DFT results

Within DFT-HSE06, CsCl-type PdMg [Pm-3m] is found to have a calculated bandgap of 0.00 eV.

monoclinic LaBiO$_{2}$Se [P2$_{1}$/m] was studied in DFT-r2SCAN, where its calculated bandgap equals 2.64 eV.

Within PBEsol+DMFT, the tetragonal Sc$_{5}$RhGa$_{4}$ (110) surface [P4/mmm] (4.7 Å thick layer) is found to have a calculated bandgap of 0.00 eV.

Within TM, PtCu [I41/amd] is found to have a calculated bandgap of 0.00 eV.

Within r²SCAN+D3(BJ), the (100) surface of ZnP2 [Pna21] (18.4 Å film) is found to have a calculated bandgap of 1.62 eV. When bulk ZnP2 (black modification (type 2)) is measured, the band gap is 1.6 eV (single crystal, 2 K, from C exciton series, E parallel to c).

the anti-K2NiF4-type K$_{4}$OBr$_{2}$ (100) surface (7.7 Å thick layer) was studied in DFT-HSE06, where its calculated bandgap equals 1.91 eV.

orthorhombic Cd$_{2}$ZnSe$_{3}$ [Cmc2$_{1}$] was studied in DFT-HSE06, where its calculated bandgap equals 1.73 eV. In the lab, Cd2ZnSe3 (alloy, P63mc) shows a band gap of 1.99 eV (295 K, photoluminescence).

Within DFT-r2SCAN, the (11-20) surface of In4P2AsSb [P3m1] (10.7 Å film) is found to have a calculated bandgap of 1.07 eV.

Within rVV10, the hexagonal CaAuSb (11-20) surface [P6$_{3}$mc] (7.0 Å thick layer) is found to have a calculated bandgap of 0.21 eV.

Within DFT-HSE06, cubic Pd$_{4}$Mg$_{3}$Al [Im-3m] is found to have a calculated bandgap of 0.00 eV.

Within DFT-r2SCAN, monoclinic Ca$_{2}$Co$_{3}$O$_{8}$ [C2/m] is found to have a calculated bandgap of 0.00 eV.

the rhombohedral Cd$_{2}$Zn$_{3}$S$_{2}$Se$_{3}$ (11-20) surface [R3m] (6.0 Å thick layer) was studied in DFT-HSE06, where its calculated bandgap equals 2.77 eV.

the hexagonal NaSrBi (10-10) surface [P-62m] (14.4 Å thick layer) was studied in DFT-HSE06, where its calculated bandgap equals 0.67 eV.

Within OFR2, orthorhombic BeZn$_{3}$Se$_{2}$S$_{2}$ [Cmm2] is found to have a calculated bandgap of 2.34 eV.

Within DFT-HSE06, BaAu2 [I41/amd] is found to have a calculated bandgap of 0.00 eV.

Mg3CdHgSeTe4 [P1] was studied in DFT-HSE06, where its calculated bandgap equals 2.13 eV.

scheelite-type ErVO$_{4}$ was studied in DFT-HSE06, where its calculated bandgap equals 4.26 eV.

Within DFT-r2SCAN, tetragonal SrYSe$_{2}$F [P4/nmm] is found to have a calculated bandgap of 0.38 eV.

the orthorhombic La$_{2}$InGe (110) surface [Amm2] (9.4 Å thick layer) was studied in HISS, where its calculated bandgap equals 0.00 eV.

Within DFT-HSE06, the tetragonal SrSc$_{4}$Zn$_{5}$ (110) surface [P4/mmm] (9.6 Å thick layer) is found to have a calculated bandgap of 0.00 eV.

Within HISS, the monoclinic LaYS$_{3}$ (001) surface [P2$_{1}$/m] (15.6 Å thick layer) is found to have a calculated bandgap of 2.42 eV.

Within HSE12s, VMoAs4 [Cm] is found to have a calculated bandgap of 0.00 eV.

monoclinic In$_{2}$Al$_{3}$P$_{3}$As$_{2}$ [Cm] was studied in r²SCAN+D3(BJ), where its calculated bandgap equals 1.67 eV.

Ga6Se5S [Cm] was studied in HSE06+D3(BJ), where its calculated bandgap equals 1.97 eV.

orthorhombic CaCuIn$_{2}$ [Cmcm] was studied in DFT-r2SCAN, where its calculated bandgap equals 0.00 eV.

Within DFT-r2SCAN, monoclinic AgSnGe$_{2}$Te$_{4}$ [P2/m] is found to have a calculated bandgap of 0.00 eV.

Within HISS, the trigonal SrCu$_{2}$Se$_{2}$ (11-20) surface [P-3m1] (10.3 Å thick layer) is found to have a calculated bandgap of 2.22 eV.

Within DFT (LDA), the (101) surface of Ca4AlSn3 [I4/mcm] (8.0 Å film) is found to have a calculated bandgap of 0.00 eV.

A (100) slab of YCu$_{2}$Si$_{2}$ (approximately 8 Å thick, with Ni on the outermost Cu sites) was studied in HISS, where its calculated bandgap equals 0.00 eV.

The (010) surface of Ag2Cu2TeO6 [C2/m] (13.2 Å film) was studied in DFT-HSE06 (remark: not the ground state), where its calculated bandgap equals 1.89 eV.

Within HSE06+D3(BJ), monoclinic ZrTi$_{2}$SnSe$_{8}$ [C2/m] is found to have a calculated bandgap of 0.00 eV.

Within DFT-r2SCAN, trigonal MgAgCl$_{3}$ [P-31m] is found to have a calculated bandgap of 3.68 eV.